Simulation summary

ordered SrHf0.5Zr0.5O3 in Amm2, No. 38
functional: DFT (PBEsol)
formation energy: -3.42 eV atom⁻¹

Sb in Pm-3m, at 0.5 GPa
functional: WC
stiffness matrix element C44: 10.84 GPa

ordered Hf0.25Zr0.25Ti0.5O2 in Amm2, No. 38
functional: SCAN
remark: doubtful
average electron effective mass: 1.17 m_0

SnSrO3 in Imma, No. 74
functional: MACE-MPA-0+D3(BJ) (machine-learned potential)
average volume per atom: 13.5 Å³ per atom
experimental value: SnSrO3 (Pnma): volume 13.13 Å³/atom (diffraction)

V2BiAuO6 in Pmm2, No. 25
functional: DFT (PBE)
remark: doubtful: it includes the strain energy of another functional's geometry
formation energy: -1.56 eV atom⁻¹

Pb2ZrBaO7 in Imma, No. 74
functional: DFT (PBE)
remark: doubtful: it includes the strain energy of another functional's geometry
formation energy: -1.81 eV atom⁻¹

Y2LuLaO6 in P3m1, No. 156
functional: HSE06@PBE
calculated smallest valence-to-conduction band gap at the same k-point: 6.221 eV

HfSiC2 in P63mc
functional: DFT (PBEsol)
remark: without LO-TO splitting
highest optical phonon frequency at Γ: 814 cm^-1

NbTi4CrN6 in P-3m1, No. 164, +0.5% uniaxial strain along [0001]
functional: PET-OMat-S (machine-learned potential)
average volume per atom: 9.7 Å³ per atom

B2 AlIr, -2% uniaxial strain along [111]
functional: DFT-LDA
unit cell dimension a: 2.969 Å
theoretical density: 13.91 g/cm³
⟨dNN⟩: 2.527 Å
shortest Ir–neighbor distance in the first coordination shell: 2.527 Å
first-shell Ir bond distance (max.): 2.586 Å
mean lateral strain ε_lat: 0.543 %
experimental value: unstrained AlIr (B2, Pm-3m): a = 2.977 Å; unstrained AlIr (Pm-3m): density 13.709 g/cm³ (X-ray)

Sn2LiSi4 in Amm2, No. 38
functional: rev-vdW-DF2
formation energy: 0.22 eV atom⁻¹

PtHfS4, ultrathin sheet, +1.5% biaxial strain in its plane
functional: DFT (PBE)
calculated smallest valence-to-conduction band gap at the same k-point: 1.185 eV

Na2VNbO6 in Fm-3m
functional: WC
remark: doubtful
average electron effective mass: 0.38 m_0

Al2YScN4 in Pm, No. 6
functional: hybrid DFT (HSE06)
calculated smallest valence-to-conduction band gap at the same k-point: 3.820 eV

RhSr2O2S2 in Imm2, No. 44
functional: DFT (PBE)
density of states N(E) averaged over approximately EF ± 0.2 eV: 0.450 states/eV per atom
spin polarization near the Fermi level: -54.26 %
largest local spin magnetic moment μ_spin: 0.385 μ_B

ThGa2 in P6/mmm, +1.5% biaxial strain in the (0001) plane, other dimensions held
functional: DFT (PBEsol)
remark: without LO-TO splitting
highest optical phonon frequency at Γ: 248 cm^-1

Ni3Pb2S2 in R-3m
functional: SevenNet-l3i5 (machine-learned potential)
average volume per atom: 18.2 Å³ per atom
experimental value: volume 17.51 Å³/atom (diffraction)

TaZrSi2 in Pmc21, No. 26
functional: revTPSS
calculated electronic band gap: 0.00 eV

AlGa2In3Sb6 in P3m1, No. 156, P3m1 order with 12% unlike pairs
functional: DFT (PBEsol)
average volume per atom: 31.7 Å³ per atom

Zr2PbBaO6 in P4/mmm, No. 123
functional: r2SCAN+rVV10
average volume per atom: 14.5 Å³ per atom

NbZrHfN3 in I4mm, No. 107, +2% biaxial strain in the (110) plane, other dimensions held
functional: DFT-LDA
remark: doubtful: the average over energy may be far from the value at the Fermi level itself, and can even change the other way
density of states N(E) averaged over approximately EF ± 0.2 eV: 0.332 states/eV per atom

Sb2STe2, sheet, +2.4% biaxial strain in its plane
functional: PW91
CBM depth below vacuum: 4.63 eV

Mg3As2O8 in P21/c, No. 14, on the lattice of Mg3P2O8
functional: PBE0
calculated smallest valence-to-conduction band gap at the same k-point: 6.503 eV

Zn4CuMgO6 in P3m1, No. 156, at 2 GPa
functional: CHGNet 0.3.0 (machine-learned potential)
average volume per atom: 12.1 Å³ per atom